Computed values

| crystal | symmetry | case | method | remark | ΔEf [eV atom⁻¹] | measured |
|---|---|---|---|---|---|---|
| Zr3TiCo4Si4 | I4mm | - | GGA-PBEsol | - | -0.88 | - |
| YCu | P63/mmc | - | r²SCAN | - | -0.09 | YCu (Pm-3m): formation enthalpy -39 kJ/mol |
| Cd4Cu4S7Se | P3m1 | - | r²SCAN+D4+SOC | - | -0.47 | - |
| Ba2SnS4 | Ama2 | - | HSE | - | -1.60 | - |
| TlZrS2Cl | P21/m | - | PET-OMat-S (machine-learned potential) | - | -1.40 | - |
| Zr2N2O | C2/m | - | vdW-DF-cx | doubtful: it includes the strain energy of another functional's geometry | -2.23 | - |
| CdSiS3 | R-3 | - | r²SCAN+D3(BJ) | - | -0.70 | - |
| Ru2Ni2Co | Immm | - | LDA | doubtful: it includes the strain energy of another functional's geometry | 0.13 | - |
| NiCo2Ga3 | P4/mmm | - | HSE | - | -0.18 | - |
| PbGeTe4 | I422 | - | r²SCAN+SOC | - | 0.01 | - |
| Cu6S2Se | I4/mmm | - | HSE | - | -0.23 | - |
| SrSnSe2 | R-3m | - | LDA | doubtful: it includes the strain energy of another functional's geometry | -1.20 | - |
| In2NP | R3m | - | HSE | - | 0.07 | - |
| chalcopyrite CuGaTe2 | I-42d | - | HSE | - | -0.43 | formation enthalpy -168.2 kJ/mol |
| TiMoSi | P-62m | - | GGA-PBEsol | - | -0.63 | - |
| SrAuZn2Sn | I4mm | - | SevenNet-l3i5 (machine-learned potential) | - | -0.45 | - |
| BaRaSe2 | P4/mmm | 1 + 1 superlattice | LAK | - | -2.24 | - |
| Sc3Au2Cu | P4/mmm | - | LAK | doubtful: it includes the strain energy of another functional's geometry | -0.59 | - |
| SnZr2Se3Te3 | Cm | - | r²SCAN | doubtful: it includes the strain energy of another functional's geometry | -0.92 | - |
| CuAlF6 | R-3 | - | r²SCAN+D3(BJ)-ATM | - | -2.74 | - |
| K3RbBeSb2 | R3m | - | r²SCAN | - | -0.49 | - |
| V3Pt5 | Amm2 | - | PET-OMat-S (machine-learned potential) | - | -0.50 | - |
| BaGa4Si3 | P4/mmm | - | PET-OMat-S (machine-learned potential) | - | -0.10 | - |
| Mg2Hg4S3Se3 | P2/m | - | GGA-PBEsol | - | -0.46 | - |
| Ta2NbSi2C5 | P3m1 | - | OFR2 | - | -0.05 | - |
| Ag2CuSbS4 | I-4 | - | HSE | - | -0.24 | - |
| Ga7AlP8 | R3m | - | PET-OMAD-S (machine-learned potential) | - | -0.42 | - |
| GeSi3C3Sn | Cm | - | r²SCAN | - | 0.26 | - |
| Hf2TiIr9 | P-3m1 | - | rSCAN | doubtful: it includes the strain energy of another functional's geometry | -0.85 | - |
| Zr6CuIn | Pm-3 | - | r²SCAN+SOC | - | -0.14 | - |
| Ba4AsBr2Cl3 | Imm2 | - | optB86b-vdW | doubtful: it includes the strain energy of another functional's geometry | -2.31 | - |
| CuNiZn2 | P4/mmm | - | PET-OMat-S (machine-learned potential) | - | -0.18 | - |